formula & space group & case & functional & result & observed \\
\hline
Hg1 S6 Sc2 Sn1 & I4_1/amd & (1 1 2) surface plane & r²SCAN+rVV10 & E_surf 0.50 J/m^2 & - \\
Al1 Ge1 W1 & P3_212 & (10-10) surface plane & r2SCAN meta-GGA & E_surf 2.03 J/m^2 & - \\
La5Ni2Ga2Si4ClF & R3m & - & r²SCAN+rVV10 & formation energy from the elements -1.26 eV per atom & - \\
As1 Mo4 Se23 Ta8 & Cm & - & r²SCAN+rVV10 & formation energy from the elements -0.84 eV per atom & - \\
Ni2 Y3 & C2/m & - & r2SCAN meta-GGA & modulus of elasticity in shear 24 GPa; E-modulus 64 GPa & - \\
As1 Ga1 O8 Zr2 & I-4 & - & r2SCAN meta-GGA & modulus of elasticity in shear 91 GPa; E-modulus 239 GPa & - \\
orthorhombic MnCoSi & Pnma & - & r2SCAN meta-GGA & volume per atom 12.0 Å³/atom & volume = 12.27 Å³/atom (diffraction) \\
N2 Ni1 O6 & I4_1/a & (1 2 1) surface plane & r²SCAN+U & E_surf 0.20 J/m^2 & - \\
Al8 O48 Rh1 Y23 & P1 & - & HSE06 hybrid DFT & calculated band gap E_g 3.74 eV & - \\
Cs2SiAs2 & P42/mcm & - & HSEsol & calculated band gap E_g 1.51 eV & - \\
A15 V3Sb & - & - & r2SCAN meta-GGA & energy cost of the most favourable interchange of two atoms of different species 3.22 eV & - \\
SrMgCdP2 & Cm & - & DFT (PBEsol) & bulk elastic modulus 59 GPa & - \\